Simulation summary

rVV10 gives ferroelectric thiourea (CH4N2S) a V/N of 11 Å³ per atom.

In experiments on SiC (R3m), the volume is 10.36 Å³/atom (diffraction). DFT-PBEsol gives 87R-SiC (R3m) a V/N of 10 Å³ per atom.

SevenNet-l3i5 (machine-learned potential) predicts that Fe4 Ni1 Pd3 (I4/mmm, No. 139) has a V/N of 13 Å³ per atom.

In experiments on LiGaS2 (Pna21), the volume is 19.90 Å³/atom (diffraction). DFT-r2SCAN predicts that LiGaS2 (I-42d) has a V/N of 20 Å³ per atom.

In experiments on unstrained Ti2N (I41/amd), the volume is 12.58 Å³/atom (diffraction). DFT-r2SCAN predicts that delta′-Ti2N (I4_1/amd, No. 141) (+1.2% [001] uniaxial strain) has a V/N of 13 Å³ per atom.

In the lab, S (Fddd) shows a volume of 25.32 Å³/atom (diffraction). vdW-DF3-opt2 predicts that S (I4/mmm) has a V/N of 22 Å³ per atom.

PET-OMat-S (machine-learned potential) gives Co1 Nb1 Pt1 Ru1 (Pmmm, No. 47) ((001) plane strained biaxially by +3%) a V/N of 15 Å³ per atom.

WC predicts that B1 Ni6 Ti2 (Fm-3m, No. 225) has a V/N of 11 Å³ per atom.